Relaxed structures from a DFT study of Sc on Si's site in HfSiO4 (I41/amd)

They can include metastable forms and reference structures, such as a clean host or a free molecule. Learned potentials proposed many of the starting structures, and made any amorphous part.

A periodic cell (Hf16O64ScSi15, charge -1), relaxed in r2SCAN with forces of up to 0.16 eV/Å left:
96
Lattice="6.5812 -6.5812 5.9708 6.5812 6.5812 5.9708 -6.5812 -6.5812 5.9708" pbc="T T T"
O -1.217 -1.613 2.654
O 1.218 -1.612 2.654
Si 0 -1.638 3.725
Hf 3.297 1.645 3.81
O 3.291 -2.86 4.152
O 3.315 -0.432 4.152
O 0 -2.867 4.795
O -0.001 -0.445 4.833
Hf 0 -4.937 5.225
Si 3.293 -1.644 5.225
O -4.492 -4.938 5.617
O 4.492 -4.935 5.618
O -2.071 -4.936 5.654
O 2.07 -4.937 5.655
O 4.529 1.645 5.669
O 2.09 1.646 5.777
O 2.077 -1.645 6.297
O 4.505 -1.624 6.299
Hf 6.581 -1.64 6.641
Hf 6.581 4.929 6.64
Si -3.299 -4.937 6.724
Si 3.299 -4.937 6.725
Hf 0.001 -1.654 6.699
Si 3.334 1.645 6.777
O 6.58 -6.266 6.863
O 6.584 -3.607 6.864
O 0 -6.147 7.113
O 0 -3.727 7.113
O 6.582 0.432 7.142
O 6.582 2.858 7.143
O -3.324 -6.155 7.796
O 3.325 -6.155 7.796
O -3.325 -3.72 7.796
O 3.323 -3.719 7.796
O 3.348 0.42 7.839
O 3.35 2.869 7.84
Hf -3.302 -8.216 8.211
Hf 3.302 -8.216 8.209
Si 0 -4.937 8.202
Sc 6.58 -4.937 8.21
Hf 3.302 -1.658 8.21
Si 6.581 1.645 8.218
O -1.224 -8.169 8.581
O 1.224 -8.168 8.582
O -1.224 -1.705 8.581
O 1.225 -1.705 8.581
O 5.364 -1.68 8.624
O 7.799 -1.679 8.624
O -1.213 -4.937 9.278
O 1.213 -4.937 9.278
O 5.371 1.644 9.307
O 7.791 1.644 9.307
Si 0 -8.184 9.644
O 5.251 -4.937 9.558
O 7.911 -4.941 9.556
Si 0 -1.69 9.643
Si 6.582 -1.655 9.696
Hf 3.298 1.644 9.722
Hf 9.865 1.644 9.724
Hf 3.285 -4.936 9.779
O 3.29 -9.44 10.123
O 3.269 -7.013 10.122
O 3.268 -2.86 10.122
O 9.894 -2.86 10.122
O 3.29 -0.433 10.123
O 9.874 -0.432 10.123
O -0.001 -9.428 10.643
O 0.001 -0.445 10.642
O 0 -6.989 10.753
O 0 -2.884 10.752
O 6.582 -2.849 10.802
O 6.581 -0.426 10.766
Hf -0.001 -11.518 11.136
Si 3.289 -8.225 11.196
Hf -0.001 -4.937 11.195
Si 3.289 -1.648 11.196
Si 9.874 -1.648 11.195
Hf 6.582 -4.937 11.255
O 2.053 -4.937 11.639
O 4.491 -4.937 11.749
O 2.077 -8.204 12.269
O 4.504 -8.227 12.269
O 2.077 -1.669 12.269
O 11.086 -1.67 12.269
O 4.505 -1.648 12.268
O 8.659 -1.647 12.268
Si 3.247 -4.937 12.748
Hf 6.582 -1.639 12.668
O 6.582 -6.171 13.128
O 6.582 -3.702 13.128
O 3.231 -6.161 13.81
O 3.231 -3.713 13.811
Hf 3.279 -8.239 14.182
Si 6.582 -4.937 14.181
O 5.346 -4.937 15.233
O 7.816 -4.936 15.234

A periodic cell (Hf16O64ScSi15, charge +1), relaxed in r2SCAN with forces of up to 0.38 eV/Å left:
96
Lattice="6.5812 -6.5812 5.9708 6.5812 6.5812 5.9708 -6.5812 -6.5812 5.9708" pbc="T T T"
O 1.154 -1.443 2.627
O -1.259 -1.798 2.67
Si -0.052 -1.565 3.737
Hf 3.363 1.683 3.916
O 3.228 -2.83 4.098
O 3.288 -0.405 4.187
O 0.04 -2.805 4.807
O -0.053 -0.372 4.853
Hf 0.031 -4.895 5.207
Si 3.266 -1.646 5.23
O -2.071 -4.927 5.642
O 2.052 -4.885 5.643
O 4.439 -4.869 5.566
O 4.581 1.672 5.712
O -4.582 -5.029 5.8
O 2.166 1.619 5.838
O 4.49 -1.669 6.294
O 2.071 -1.646 6.336
Si -3.234 -4.917 6.733
Si 3.281 -4.93 6.702
Hf 6.563 -1.677 6.69
Hf -0.009 -1.619 6.731
Hf 6.507 4.845 6.714
Si 3.408 1.635 6.835
O 6.598 -3.673 6.94
O 6.049 -6.261 7.096
O -0.019 -6.11 7.112
O -0.014 -3.686 7.134
O 6.598 0.419 7.143
O 6.627 2.834 7.139
O 3.202 -6.16 7.764
O 3.348 -3.758 7.837
O -3.371 -3.708 7.807
O -3.431 -6.094 7.863
Sc 7.547 -5.111 7.878
O 3.402 0.411 7.88
O 3.342 2.851 7.889
Hf -3.317 -8.225 8.209
Hf 3.265 -8.24 8.213
Si -0.018 -4.906 8.199
Hf 3.294 -1.656 8.229
Si 6.596 1.62 8.223
O 5.767 -5.808 8.469
O 1.194 -8.161 8.593
O -1.253 -8.13 8.592
O 5.356 -1.658 8.617
O 7.798 -1.682 8.646
O -1.223 -1.607 8.634
O 1.214 -1.628 8.655
O -1.215 -4.917 9.292
O 1.205 -4.919 9.285
O 5.387 1.656 9.312
O 7.818 1.652 9.285
Si -0.028 -8.147 9.657
Hf 3.196 -4.967 9.65
O 7.915 -4.739 9.697
Si 6.563 -1.659 9.704
Si -0.012 -1.606 9.728
Hf 3.305 1.631 9.731
Hf 9.865 1.667 9.664
O 3.311 -7.024 10.089
O 3.28 -2.879 10.122
O 9.92 -2.829 10.122
O 3.257 -0.432 10.144
O 9.846 -0.397 10.119
O 3.215 -9.472 10.174
O -0.043 -9.393 10.675
O -0.009 -6.966 10.767
O -0.018 -2.856 10.783
O 6.471 -2.856 10.811
O -0.033 -0.402 10.834
O 6.579 -0.418 10.77
Hf -0.108 -11.406 11.14
Si 3.274 -8.222 11.204
Hf 0.049 -4.938 11.22
Si 3.247 -1.657 11.206
Si 9.84 -1.623 11.195
Hf 6.738 -4.897 11.334
O 4.566 -4.934 11.45
O 2.122 -4.95 11.573
O 2.062 -8.165 12.279
O 4.498 -8.242 12.278
O 2.028 -1.653 12.29
O 8.612 -1.665 12.255
O 11.03 -1.699 12.294
O 4.457 -1.591 12.291
Si 3.381 -4.927 12.613
Hf 6.546 -1.597 12.669
O 6.611 -3.683 13.143
O 6.617 -6.127 13.152
O 3.366 -6.126 13.721
O 3.341 -3.703 13.698
Hf 3.279 -8.19 14.178
Si 6.613 -4.904 14.215
O 5.36 -4.893 15.24
O 7.812 -4.919 15.306

A periodic cell (Hf16O64ScSi15, charge +3, atomic moments summing to 1.7 μB), relaxed in r2SCAN with forces of up to 0.58 eV/Å left:
96
Lattice="6.5812 -6.5812 5.9708 6.5812 6.5812 5.9708 -6.5812 -6.5812 5.9708" pbc="T T T"
O 1.172 -1.618 2.641
O -1.242 -1.671 2.664
Si -0.028 -1.632 3.75
Hf 3.359 1.574 3.883
O 3.259 -2.893 4.136
O 3.242 -0.467 4.166
O -0.009 -2.852 4.825
O -0.062 -0.4 4.815
Hf 0.015 -4.928 5.228
Si 3.21 -1.684 5.224
O -2.134 -4.958 5.595
O 4.461 -5.013 5.593
O 2.048 -4.924 5.672
O 4.572 1.605 5.695
O 2.16 1.625 5.766
O -4.708 -4.899 6.046
O 2.021 -1.685 6.328
O 4.424 -1.6 6.288
Hf 6.433 -1.544 6.594
Si 3.283 -4.943 6.72
Hf -0.024 -1.64 6.74
Hf 6.562 4.794 6.743
Si -3.228 -5.018 6.755
Si 3.383 1.631 6.799
O 6.233 -3.591 6.919
O -0.043 -6.131 7.111
O -0.059 -3.703 7.138
O 6.64 0.427 7.141
O 6.595 2.825 7.136
O 6.281 -6.125 7.288
O 3.293 -6.145 7.834
O -3.271 -3.75 7.833
O 3.343 -3.748 7.833
O 3.377 2.858 7.845
O -3.222 -6.188 7.852
Sc 7.808 -3.872 7.943
O 3.346 0.421 7.863
Hf -3.302 -8.256 8.2
Hf 3.265 -8.241 8.223
Si -0.053 -4.925 8.195
Hf 3.253 -1.65 8.237
Si 6.617 1.619 8.232
O 5.788 -5.53 8.258
O -1.238 -8.19 8.577
O 1.205 -8.155 8.58
O 7.761 -1.878 8.629
O 5.33 -1.568 8.61
O -1.202 -1.586 8.67
O 1.206 -1.623 8.668
O -1.213 -4.924 9.324
O 1.174 -4.922 9.28
O 5.402 1.63 9.301
O 7.83 1.643 9.294
O 7.86 -4.957 9.522
Si -0.018 -8.164 9.632
Hf 3.127 -4.946 9.694
Si 6.514 -1.667 9.708
Hf 3.347 1.639 9.675
Hf 9.872 1.642 9.673
Si 0.011 -1.581 9.766
O 3.239 -9.474 10.15
O 3.238 -7.028 10.139
O 3.263 -2.861 10.106
O 9.906 -2.879 10.134
O 9.83 -0.44 10.089
O 3.225 -0.405 10.165
O -0.02 -9.395 10.669
O -0.033 -6.969 10.745
O 6.467 -2.927 10.732
O -0.004 -2.848 10.804
O 6.62 -0.451 10.77
O 0 -0.393 10.896
Hf -0.093 -11.405 11.114
Si 3.237 -8.255 11.224
Hf 0.021 -4.92 11.196
Si 3.258 -1.65 11.204
Si 9.864 -1.655 11.197
Hf 6.74 -4.95 11.303
O 4.552 -4.949 11.438
O 2.098 -4.928 11.591
O 2.021 -8.319 12.319
O 4.471 -8.234 12.301
O 2.05 -1.661 12.301
O 8.646 -1.667 12.27
O 4.491 -1.643 12.256
O 11.081 -1.625 12.286
Si 3.384 -4.93 12.61
Hf 6.558 -1.633 12.672
O 6.633 -6.143 13.136
O 6.642 -3.71 13.121
O 3.341 -6.144 13.709
O 3.356 -3.735 13.715
Hf 3.38 -8.148 14.204
Si 6.639 -4.919 14.205
O 5.384 -4.925 15.245
O 7.826 -4.915 15.328

A periodic cell (Hf16O64ScSi15, atomic moments summing to 0.9 μB), relaxed in r2SCAN with forces of up to 0.54 eV/Å left:
96
Lattice="6.5812 -6.5812 5.9708 6.5812 6.5812 5.9708 -6.5812 -6.5812 5.9708" pbc="T T T"
O -1.217 -1.616 2.651
O 1.218 -1.615 2.652
Si 0 -1.638 3.723
Hf 3.309 1.644 3.808
O 3.293 -2.86 4.153
O 3.314 -0.431 4.153
O 0 -2.865 4.794
O 0 -0.441 4.827
Hf 0 -4.937 5.224
Si 3.293 -1.644 5.225
O -4.496 -4.938 5.624
O 4.496 -4.936 5.623
O -2.072 -4.936 5.656
O 2.072 -4.937 5.655
O 4.529 1.645 5.668
O 2.089 1.646 5.777
O 2.076 -1.644 6.297
O 4.506 -1.625 6.298
Hf 6.582 -1.627 6.641
Hf 6.582 4.915 6.64
Si -3.299 -4.937 6.727
Si 3.299 -4.937 6.726
Hf 0 -1.655 6.699
Si 3.335 1.645 6.776
O 6.579 -6.278 6.858
O 6.583 -3.595 6.858
O 0 -6.147 7.112
O 0 -3.726 7.112
O 6.581 0.433 7.143
O 6.581 2.856 7.144
O -3.32 -6.155 7.798
O 3.321 -6.154 7.798
O -3.321 -3.719 7.798
O 3.32 -3.72 7.799
O 3.348 0.42 7.838
O 3.349 2.869 7.839
Hf -3.301 -8.218 8.21
Hf 3.301 -8.217 8.212
Si 0 -4.937 8.2
Sc 6.581 -4.937 8.21
Hf 3.301 -1.656 8.211
Si 6.582 1.644 8.221
O -1.224 -8.169 8.582
O 1.225 -8.168 8.582
O -1.224 -1.705 8.582
O 1.225 -1.705 8.582
O 5.364 -1.677 8.622
O 7.799 -1.676 8.623
O -1.211 -4.937 9.278
O 1.211 -4.937 9.277
O 5.37 1.644 9.308
O 7.792 1.644 9.309
Si 0 -8.183 9.644
O 5.24 -4.937 9.563
O 7.922 -4.94 9.563
Si 0 -1.69 9.644
Si 6.581 -1.654 9.694
Hf 3.299 1.644 9.723
Hf 9.863 1.645 9.719
Hf 3.271 -4.937 9.782
O 3.289 -9.442 10.124
O 3.269 -7.012 10.123
O 3.269 -2.861 10.123
O 9.894 -2.86 10.122
O 3.29 -0.431 10.124
O 9.874 -0.432 10.124
O -0.001 -9.429 10.643
O 0 -0.444 10.643
O -0.001 -6.989 10.752
O 0 -2.884 10.752
O 6.582 -2.852 10.797
O 6.581 -0.428 10.766
Hf 0.001 -11.518 11.137
Si 3.289 -8.225 11.196
Hf 0.002 -4.937 11.197
Si 3.289 -1.648 11.195
Si 9.874 -1.648 11.196
Hf 6.581 -4.937 11.255
O 2.053 -4.936 11.639
O 4.493 -4.936 11.75
O 2.076 -8.205 12.267
O 4.506 -8.226 12.267
O 2.076 -1.668 12.268
O 11.087 -1.669 12.269
O 4.505 -1.648 12.267
O 8.658 -1.648 12.268
Si 3.246 -4.937 12.748
Hf 6.581 -1.638 12.67
O 6.583 -6.171 13.127
O 6.582 -3.702 13.128
O 3.232 -6.162 13.81
O 3.232 -3.712 13.809
Hf 3.28 -8.237 14.179
Si 6.581 -4.937 14.181
O 5.347 -4.937 15.235
O 7.816 -4.936 15.235

A periodic cell (Hf16O64ScSi15, charge +2, atomic moments summing to 0.9 μB), relaxed in r2SCAN with forces of up to 0.60 eV/Å left:
96
Lattice="6.5812 -6.5812 5.9708 6.5812 6.5812 5.9708 -6.5812 -6.5812 5.9708" pbc="T T T"
O -1.237 -1.681 2.664
O 1.183 -1.596 2.662
Si -0.029 -1.623 3.755
Hf 3.363 1.585 3.893
O 3.264 -2.887 4.134
O 3.257 -0.461 4.165
O -0.008 -2.86 4.818
O -0.069 -0.426 4.865
Hf 0.021 -4.929 5.216
Si 3.22 -1.678 5.225
O 4.443 -5.018 5.576
O -2.127 -4.936 5.616
O 2.047 -4.919 5.669
O 4.58 1.615 5.701
O 2.165 1.637 5.801
O -4.685 -4.887 5.981
O 2.027 -1.687 6.329
O 4.43 -1.578 6.29
Hf 6.463 -1.558 6.579
Si 3.287 -4.941 6.714
Hf -0.027 -1.647 6.743
Si -3.245 -4.993 6.758
O 6.209 -3.542 6.84
Si 3.4 1.639 6.812
Hf 6.553 4.87 6.752
O -0.039 -6.131 7.1
O -0.05 -3.706 7.134
O 6.641 0.438 7.144
O 6.595 2.852 7.142
O 6.388 -6.106 7.215
O -3.244 -6.175 7.849
O 3.29 -6.136 7.829
O 3.352 -3.744 7.825
Sc 7.641 -4.124 7.934
O -3.36 -3.758 7.858
O 3.355 0.428 7.875
O 3.388 2.867 7.857
Hf -3.308 -8.25 8.206
Hf 3.277 -8.227 8.218
Si -0.041 -4.927 8.193
Hf 3.263 -1.643 8.226
Si 6.61 1.64 8.225
O 5.921 -5.598 8.383
O -1.236 -8.165 8.565
O 1.212 -8.125 8.569
O 7.742 -1.99 8.599
O 5.324 -1.572 8.614
O -1.226 -1.6 8.663
O 1.198 -1.618 8.66
O -1.212 -4.915 9.309
O 1.187 -4.918 9.275
O 5.397 1.633 9.306
O 7.824 1.653 9.293
Si -0.013 -8.138 9.62
O 7.887 -5.012 9.62
Hf 3.143 -4.944 9.679
Si 6.52 -1.707 9.69
Hf 3.334 1.65 9.691
Hf 9.87 1.636 9.67
Si -0.006 -1.585 9.755
O 3.23 -9.461 10.147
O 3.274 -7.014 10.129
O 3.268 -2.86 10.105
O 9.916 -2.883 10.142
O 9.789 -0.453 10.078
O 3.218 -0.398 10.17
O -0.007 -9.375 10.637
O -0.026 -6.946 10.733
O 6.456 -2.944 10.747
O 6.642 -0.472 10.742
O -0.009 -2.836 10.803
O -0.008 -0.388 10.875
Hf -0.113 -11.398 11.145
Si 3.249 -8.238 11.215
Hf 0.033 -4.896 11.207
Si 9.856 -1.653 11.196
Si 3.254 -1.648 11.203
Hf 6.741 -4.966 11.33
O 4.556 -4.954 11.448
O 2.106 -4.925 11.585
O 4.467 -8.266 12.307
O 2.028 -8.246 12.296
O 2.051 -1.657 12.305
O 8.64 -1.682 12.268
O 4.49 -1.639 12.252
O 11.069 -1.611 12.284
Si 3.378 -4.94 12.616
Hf 6.56 -1.632 12.66
O 6.637 -3.704 13.137
O 6.625 -6.143 13.158
O 3.338 -6.156 13.712
O 3.364 -3.735 13.714
Hf 3.323 -8.195 14.195
Si 6.633 -4.914 14.224
O 5.372 -4.922 15.246
O 7.83 -4.914 15.327

A periodic cell (Hf42O168ScSi41, charge -1), relaxed in r2SCAN:
252
Lattice="-13.1625 0 5.9708 -6.5812 -13.1625 0 3.2906 3.2906 14.927" pbc="T T T"
O -4.499 -8.195 0.315
Si -3.288 -4.936 0.746
O -6.581 -12.847 0.894
O -6.579 -10.186 0.89
O -9.848 -12.736 1.83
O -3.289 -6.153 1.825
O -3.289 -3.718 1.825
Sc -6.586 -11.515 2.238
Si -6.578 -4.929 2.234
Hf -3.275 -1.634 2.239
O -7.799 -8.252 2.648
O -5.364 -8.249 2.647
O -1.216 -1.622 2.648
O -5.355 -1.641 2.653
O -11.966 -11.517 3.331
O -7.794 -4.933 3.316
O -5.363 -4.93 3.314
O -7.914 -11.517 3.587
Si -6.581 -8.23 3.724
Hf -9.868 -4.941 3.728
Hf -3.29 -4.935 3.725
Si -6.571 -1.643 3.733
Hf -9.88 -11.517 3.82
O -3.298 -7.003 4.149
O -9.856 -2.867 4.135
O -3.283 -2.867 4.149
O -9.902 -9.434 4.165
O -9.864 -7.007 4.152
O -3.318 -0.437 4.163
O -13.165 -9.448 4.815
O -6.582 -9.423 4.837
O -13.158 -7.019 4.81
O -6.581 -7.002 4.796
O -6.574 -2.862 4.808
O -6.58 -0.43 4.816
O 0 -0.449 4.837
Hf -13.178 -11.519 5.229
Si -9.878 -8.219 5.236
Hf -13.161 -4.953 5.228
Hf -6.582 -4.937 5.217
Si -9.862 -1.651 5.215
Si -3.295 -1.654 5.232
Hf -6.585 -11.517 5.28
O -17.654 -11.518 5.611
O -11.086 -4.939 5.636
O -8.655 -4.932 5.637
O -4.509 -4.933 5.633
O -2.073 -4.934 5.634
O -15.236 -11.517 5.652
O -11.119 -11.515 5.677
O -8.678 -11.514 5.776
O -15.234 -8.233 6.299
O -11.093 -8.216 6.317
O -8.663 -8.223 6.318
O -4.503 -8.225 6.314
O -11.078 -1.675 6.286
O -4.51 -1.655 6.313
O -8.65 -1.64 6.299
O -2.08 -1.646 6.314
Hf -13.16 -1.651 6.634
Si -16.463 -11.516 6.725
Hf -13.166 -8.235 6.723
Hf -6.584 -8.229 6.713
Si -9.872 -4.931 6.717
Si -3.291 -4.934 6.709
Hf -6.584 -1.646 6.721
Si -9.919 -11.512 6.779
O -13.168 -10.302 7.143
O -13.165 -6.169 7.133
O -6.589 -6.154 7.12
O -13.162 -3.74 7.122
O -6.59 -3.72 7.123
O -6.586 0.426 7.142
O -6.589 -10.288 7.159
O -0.005 0.418 7.159
O -16.482 -10.298 7.8
O -9.927 -10.291 7.849
O -9.875 -6.146 7.799
O -3.289 -6.15 7.787
O -9.872 -3.715 7.797
O -3.293 -3.718 7.789
O -9.899 0.428 7.8
O -3.346 0.428 7.846
Si -13.165 -11.519 8.222
Hf -16.466 -8.236 8.209
Hf -9.876 -8.22 8.224
Hf -3.29 -8.225 8.215
Si -13.163 -4.945 8.206
Si -6.589 -4.938 8.199
Hf -9.883 -1.632 8.209
Hf -3.294 -1.64 8.218
Si -0.003 1.647 8.22
O -14.386 -8.23 8.625
O -11.95 -8.225 8.634
O -7.802 -8.221 8.627
O -5.365 -8.222 8.624
O -11.944 -1.623 8.618
O -7.804 -1.646 8.621
O -5.371 -1.648 8.627
O -1.217 -1.648 8.622
O -14.371 -11.518 9.304
O -11.949 -11.516 9.306
O -14.379 -4.943 9.286
O -11.947 -4.944 9.287
O -7.802 -4.936 9.283
O -5.37 -4.938 9.268
O -1.221 1.646 9.299
O 1.222 1.647 9.284
O -18.419 -11.519 9.555
Hf -9.877 -11.511 9.728
Si -13.171 -8.227 9.706
Si -6.582 -8.226 9.702
Hf -9.875 -4.93 9.7
Hf -3.291 -4.925 9.674
Si -13.161 -1.641 9.696
Si -6.589 -1.644 9.702
Si 0.002 -1.645 9.697
Hf -16.454 -11.516 9.788
O -16.429 -9.433 10.133
O -9.867 -9.435 10.137
O -9.872 -7.003 10.121
O -3.291 -7.002 10.104
O -9.878 -2.865 10.12
O -3.291 -2.847 10.1
O -9.844 -0.437 10.132
O -3.287 -0.421 10.13
O -13.165 -9.44 10.79
O -6.584 -9.443 10.779
O -13.17 -7.01 10.783
O -6.585 -7.007 10.778
O -13.162 -2.869 10.767
O -6.592 -2.861 10.777
O -6.583 -0.431 10.785
O -0.001 -0.431 10.777
Si -16.451 -8.217 11.202
Si -9.869 -8.215 11.206
Si -3.293 -8.22 11.182
Hf -13.162 -4.934 11.189
Hf -6.584 -4.935 11.182
Si -9.867 -1.652 11.203
Si -3.288 -1.643 11.195
Hf -6.574 1.646 11.196
Hf 0.004 1.644 11.188
O -15.209 -11.518 11.643
O -11.089 -4.937 11.607
O -8.658 -4.935 11.605
O -4.511 -4.878 11.554
O -2.069 -4.879 11.555
O -4.503 1.65 11.619
O -2.07 1.649 11.617
O -17.652 -11.518 11.744
O -4.52 -8.219 12.245
O -15.234 -8.215 12.283
O -11.088 -8.216 12.282
O -8.653 -8.216 12.285
O -8.652 -1.656 12.284
O -11.081 -1.648 12.285
O -4.506 -1.643 12.271
O -2.07 -1.645 12.271
Si -3.29 -4.889 12.624
Hf -13.161 -8.224 12.691
Hf -6.578 -8.226 12.692
Si -9.872 -4.938 12.686
Hf -13.162 -1.642 12.682
Hf -6.579 -1.647 12.688
Hf 0.003 -1.647 12.682
Si -9.827 1.644 12.743
Si -3.284 1.651 12.695
O -13.144 -10.298 13.107
O -6.577 -10.306 13.091
O -13.153 -6.151 13.095
O -6.581 -6.146 13.088
O -13.155 -3.718 13.091
O -6.589 -3.719 13.09
O -6.565 0.426 13.105
O -0.005 0.425 13.092
O -3.291 -6.131 13.627
O -3.29 -3.691 13.729
O -16.395 -10.297 13.808
O -9.867 -10.294 13.771
O -9.872 -6.154 13.767
O -9.869 -3.725 13.767
O -9.814 0.42 13.81
O -3.285 0.433 13.769
Hf -3.292 -8.226 14.124
Hf -9.87 -8.224 14.189
Si -13.154 -4.933 14.17
Si -6.587 -4.933 14.171
Hf -9.867 -1.655 14.19
Hf -3.286 -1.635 14.183
Si -6.563 1.645 14.181
Si -0.002 1.641 14.172
O -14.376 -8.221 14.594
O -11.945 -8.225 14.596
O -7.805 -8.226 14.609
O -5.385 -8.226 14.569
O -11.942 -1.65 14.593
O -7.79 -1.661 14.597
O -5.36 -1.649 14.591
O -1.212 -1.64 14.59
O -14.375 -4.933 15.239
O -5.373 -4.909 15.243
O 1.212 1.615 15.244
O -11.942 -4.934 15.255
O -7.801 -4.945 15.254
O -7.774 1.643 15.261
O -5.348 1.644 15.261
O -1.216 1.653 15.255
Hf -3.291 -4.931 15.585
Si -13.162 -8.226 15.675
Si -6.577 -8.227 15.681
Hf -9.867 -4.944 15.673
Si -6.573 -1.656 15.674
Hf -9.858 1.634 15.674
Hf -3.279 1.652 15.68
O -16.454 -9.445 16.09
O -9.878 -9.441 16.094
O -9.879 -7.012 16.092
O -9.867 -2.878 16.086
O -3.288 -2.843 16.075
O -9.868 -0.452 16.087
O -3.286 -0.414 16.09
O -13.16 -9.445 16.748
O -13.162 -7.006 16.748
O -13.157 -2.861 16.746
O -6.569 -0.437 16.749
O -6.559 -7.01 16.758
O -6.575 -2.87 16.755
Si -9.881 -8.226 17.176
Hf -6.568 -4.95 17.168
Hf -13.159 -4.934 17.153
Si -9.868 -1.664 17.167
Hf -6.569 1.641 17.157
O -11.088 1.586 17.539
O -8.644 1.586 17.538
O -11.083 -4.94 17.578
O -8.65 -4.942 17.579
O -4.497 1.648 17.581
O -15.228 -8.22 18.214
O -11.105 -8.227 18.248
O -11.086 -1.664 18.243
O -8.65 -1.666 18.243
Si -9.867 1.596 18.606
Hf -13.172 -8.227 18.662
Si -9.867 -4.945 18.658
O -13.163 -6.146 19.06
O -13.151 -3.717 19.06
O -6.579 2.854 19.06
O -9.868 2.841 19.603
O -9.867 0.396 19.706
Si -13.155 -4.931 20.142
O -11.945 -1.652 20.562
